DFT results

Cs3MgF5 (space group I4/mcm, tetragonal) by HSE → calculated minimum direct band gap 7.06 eV, calculated band gap with SOC 7.05 eV
strontium yttrium niobate (Sr2YNbO6) (space group Pn-3, cubic) by HSE → calculated minimum direct band gap 4.77 eV, calculated band gap with SOC 4.74 eV [experiment: Sr2YNbO6 (P21/c): band gap 3.9 eV (powder, diffuse reflectance)]
YMo16O44 (space group P1, triclinic) by HSE → calculated minimum direct band gap 0.97 eV
KBi3O4Br2 (space group Amm2) by HSE → calculated minimum direct band gap 3.68 eV, calculated band gap with SOC 2.83 eV, calculated min. direct gap (incl. SOC) 3.29 eV
Y6RuI10 (space group P-1, triclinic) by HSE → calculated minimum direct band gap 0.75 eV, calculated band gap with SOC 0.68 eV, calculated min. direct gap (incl. SOC) 0.74 eV
Na3MnF6 (space group P21/c) by HSE → calculated minimum direct band gap 3.63 eV
Li3LaCe2S6 (space group C2/m, monoclinic) by HSE → calculated minimum direct band gap 2.70 eV
ThSe2Br2 (space group C2/m, monoclinic) by HSE → calculated minimum direct band gap 2.33 eV, calculated band gap with SOC 2.26 eV, calculated min. direct gap (incl. SOC) 2.30 eV
Mn3SnO8 (space group P2, monoclinic) by r²SCAN+U → calculated minimum direct band gap 1.29 eV, calculated band gap with SOC 1.14 eV
Ag6CrSiO8 (space group I4_1/amd, tetragonal) by HSE → calculated minimum direct band gap 0.68 eV, calculated band gap with SOC 0.67 eV, calculated min. direct gap (incl. SOC) 0.67 eV
KHgCo2Cl8 (space group P-1, triclinic) by HSE → calculated minimum direct band gap 0.34 eV, calculated band gap with SOC 0.25 eV
Na6Hf2O7 (space group P-1, triclinic) by HSE → calculated minimum direct band gap 4.53 eV, calculated band gap with SOC 4.50 eV, calculated min. direct gap (incl. SOC) 4.52 eV